DFT results

We ran PBEsol on Ba2NF [R-3m] (+2.4% biaxial strain in the (0001) plane, other dimensions held) and found that its computed smallest direct gap is 0.953 eV.
When ordered In0.4Al0.6N [R3m, No. 160] is calculated with DSH+SOC, the computed smallest direct gap is 2.502 eV.
When Li3InAl2S6 [I-4] (on the lattice of Li3InAl2Se6) is calculated with DD-r2SCANH, the computed smallest direct gap is 4.754 eV.
We ran HISS on silver tetraiodocadmate [I-42m, No. 121] (+2.4% biaxial strain parallel to (100)) and found that its computed smallest direct gap is 3.339 eV, its energy relative to the unstrained cell is 1.808 meV/atom and its mean in-plane stress, positive in tension is 0.296 GPa.
We ran HISS+SOC on Mg4SnSe2Te3 [R3m] (+2% biaxial strain in the (0001) plane) and found that its computed smallest direct gap is 1.594 eV, its energy relative to the unstrained cell is 6.262 meV/atom and its mean in-plane stress, positive in tension is 1.953 GPa.
When AlHBr [Immm] is calculated with HISS, the computed smallest direct gap is 1.374 eV.
We ran PBEsol on MgSnBr6 [R-3] (-1.5% biaxial strain in the (0001) plane) and found that its computed smallest direct gap is 1.189 eV.
When Ga2Al3P3As2 [R3m] (-0.5% biaxial strain in the (0001) plane) is calculated with HSEsol, the computed smallest direct gap is 2.216 eV.
We ran PBEsol on LiRhS2 [P-3m1, No. 164] and found that its computed smallest direct gap is 0.985 eV.
We ran HSE03 on ordered Sn0.125Si0.875 [I-42m, No. 121] ((001)-plane biaxial strain: -3%, cell clamped out of plane) and found that its computed smallest direct gap is 1.006 eV.
When delafossite CuO2Y [R-3m, No. 166] is calculated with HSE06, the computed smallest direct gap is 4.215 eV.
We ran HSE06 on AuLuSSe [R-3m, No. 166] and found that its computed smallest direct gap is 1.893 eV.
When Br2HfI4In2 [C2/m, No. 12] is calculated with r2SCAN, the computed smallest direct gap is 2.398 eV.
We ran HSE06 on C4Si3Ti [P3m1, No. 156] (at a pressure of 7.5 GPa) and found that its computed smallest direct gap is 2.171 eV.
We ran HSE06 on K2NiF4-type Ca2SiO4 [I4/mmm] (+3% biaxial strain in the (100) plane) and found that its computed smallest direct gap is 6.834 eV, its energy relative to the unstrained cell is 17.53 meV/atom and its mean in-plane stress, positive in tension is 8.633 GPa.
When AgCuMgSnTe4 [I-4, No. 82] is calculated with B3PW91, the computed smallest direct gap is 1.126 eV.
We ran rMS-RPBEl on CaO6Sb2Sn [R3, No. 146] (under +0.75% shear between [1-100] and [0001]) and found that its computed smallest direct gap is 3.351 eV.
We ran HSE06+D3(BJ) on NbOFBr2 [C2] and found that its computed smallest direct gap is 3.420 eV, its hole mass (harmonic mean over directions) is 1.469 m_e, its shear modulus (Hill average) is 10.18 GPa, its Young's modulus (Hill average) is 25.50 GPa and its Poisson's ratio (Hill average) is 0.252.
We ran M06-SX on Hf2S2Se4Zr [P3m1, No. 156] (constrained to the ZrPt2S2Se4 lattice) and found that its computed smallest direct gap is 1.568 eV.
We ran evGW0@r2SCAN on CdO4PRb [I-4, No. 82] and found that its computed smallest direct gap is 6.525 eV.
When Al3BN2P2 [P-4m2] is calculated with r2SCANh, the computed smallest direct gap is 1.327 eV.
We ran DD-PBE0 on BaP2B2O7 [R-3m] and found that its computed smallest direct gap is 6.935 eV.
We ran HSE06 on zinc-blende aluminium phosphide [F-43m, No. 216] ((110)-plane biaxial strain: +1%, cell clamped out of plane) and found that its computed smallest direct gap is 4.021 eV. In the lab, unstrained AlP (F-43m) shows a smallest direct gap of 3.62 eV (experimental value from Madelung's handbook).
We ran v2-sregTM on AlAs2Ga2P [P3m1, No. 156] and found that its computed smallest direct gap is 1.491 eV.